## Hf2ZrMoO8 (space group Pmm2)
PET-OMat-S (machine-learned potential) results
remark: without LO-TO splitting
highest Γ-point phonon frequency: 653 cm-1

## CuZnO2 (space group P-6m2)
MACE-MPA-0 (machine-learned potential) results
remark: without LO-TO splitting
highest Γ-point phonon frequency: 418 cm-1

## WS2, two-dimensional structure, +1% uniaxial strain along a shortest lattice vector
Stillinger-Weber (force field) results
remark: without LO-TO splitting
highest Γ-point phonon frequency: 486 cm-1

## VS2 (space group P-3m1)
LDA results
remark: without LO-TO splitting
highest Γ-point phonon frequency: 458 cm-1
observed: highest zone-centre phonon = 390 cm⁻¹ (powder, 5 K, far-infrared absorption in a CsI pellet)

## Sb2Se2Te (space group R3m), +3% biaxial strain in the (0001) plane, other dimensions held
PET-MAD-S 1.6+D3(BJ) (machine-learned potential) results
remark: without LO-TO splitting
highest Γ-point phonon frequency: 183 cm-1

## SnSi3C4 (space group P-43m), at 12 GPa
PBEsol results
remark: without LO-TO splitting
highest Γ-point phonon frequency: 828 cm-1

## MoSeTe (space group R3m), +2.4% biaxial strain in the (0001) plane, other dimensions held
PET-OMat-S+D3(BJ) (machine-learned potential) results
remark: without LO-TO splitting
highest Γ-point phonon frequency: 309 cm-1

## MgMnO2 (space group P3m1)
PET-OMat-S (machine-learned potential) results
remark: not the ground state; without LO-TO splitting
highest Γ-point phonon frequency: 496 cm-1